- ordered PbHf₀.₅Ti₀.₅O₃ in P4/mmm: revPBE volume 13.7 Å³/atom
- ordered AlP₀.₂Sb₀.₈ in R3m: PBE formation energy -0.21 eV/atom
- berlinite (AlPO₄) in P3₂21: PBE+D3(BJ) computed smallest direct gap 5.881 eV
- CuPt-ordered InAs₀.₅Sb₀.₅ in R3m: PBEsol lowest optical phonon at the zone centre (negative if imaginary) 35.39 cm⁻¹
- VSnSe₄, atomically thin sheet, uniaxial strain ε_yy = -2%, y in-plane and ⊥ shortest lattice vector: WC (remark: doubtful) spin polarisation near the Fermi level 58.88 %, largest spin moment on one atom 1.136 μB
- Ba₃ZrSn₂O₉ in P4/mmm, (001)-plane biaxial strain: +2.4%: PBEsol mean electron effective mass 0.22 m_e
- W2MoO9 in Cmmm, -1.6% biaxial strain in the (001) plane: PBEsol lattice constant a 7.289 Å, lattice constant b 12.59 Å, lattice constant c 3.810 Å, density 5.771 g/cm³, mean distance to the nearest neighbour 1.885 Å, shortest distance from Mo to its first shell of neighbours 1.873 Å
- ordered SnS₀.₇₅Se₀.₂₅ in Imm2: rev-vdW-DF2 (remark: doubtful: the gap is so narrow that the bands may be inverted) mean electron effective mass 0.20 m_e
- AlB2-type CrB₂, at a pressure of 4 GPa: PBE volume 7.5 Å³/atom; vs measured: CrB2 (P6/mmm) at ambient pressure: volume 7.82 Å³/atom (diffraction)
- As₂Se₃, atomically thin sheet, uniaxially strained by -0.8% along a shortest lattice vector: LDA electron affinity 4.07 eV
- SF4 in P212121: PBE+D3(BJ) volume 15.7 Å³/atom
- ordered Zr₀.₂₅Ti₀.₇₅Si in Pm: r2SCAN+rVV10 (remark: doubtful: it includes the strain energy of another functional's geometry) formation energy -0.84 eV/atom
- HfSiO₄ in P4̄2₁m, at a pressure of 2.5 GPa: PBEsol mean electron effective mass 1.57 m_e
- GeSi₂O₆ in C222, ε_biax = +3% in the (001) plane, all other strains zero: HSE06@PBE computed band gap 6.14 eV
- BaAl₄ in I4/mmm, (001)-plane biaxial strain: +4.5%: LDA density of states within about 0.2 eV of the Fermi level 0.348 states/eV per atom, energy relative to the unstrained cell 22.55 meV/atom, mean in-plane stress, positive in tension 3.168 GPa
- 2H-YCuO₂ in P6₃/mmc, at a pressure of 12 GPa: GW (G0W0@PBE) computed band gap 3.71 eV; vs measured: YCuO2 (phase not stated) at ambient pressure: optical gap 3.5 eV
- EuCO₃ in R3m, at a pressure of 3 GPa: PBE volume 12.5 Å³/atom
- Ba₂NF in P3̄m1, ε_biax = +4.5% in the (0001) plane, all other strains zero: PBE mean electronic relative permittivity 5.676, long-wavelength refractive index (mean over directions) 2.382, lowest optical phonon at the zone centre (negative if imaginary) 10.98 cm⁻¹
- wurtzite AlAs in P63mc: CHGNet 0.3.0 (machine-learned potential) bulk modulus 59 GPa; vs measured: AlAs (zincblende, F-43m): bulk modulus 77 GPa
- GeZr₂NbO₈ in P4̄m2: MACE-MPA-0 (machine-learned potential) lowest optical phonon at the zone centre (negative if imaginary) -66.41 cm⁻¹
- monoclinic HfO2 in P21/c, -2% biaxial strain in the (001) plane: PBEsol (remark: doubtful) hole mass (harmonic mean over directions) 2.916 m_e
- ordered W₀.₂₅Mo₀.₇₅S₂ in Pmm2: MACE-MPA-0+D3(BJ) (machine-learned potential) formation energy -0.98 eV/atom
- ordered Sn₀.₂₅Ge₀.₂₅Si₀.₅O₂ in R3m: MACE-MPA-0 (machine-learned potential) formation energy -2.20 eV/atom
- NaCoNiF₆ in P4₂nm: PBE+U lattice constant a 4.815 Å, lattice constant c 9.488 Å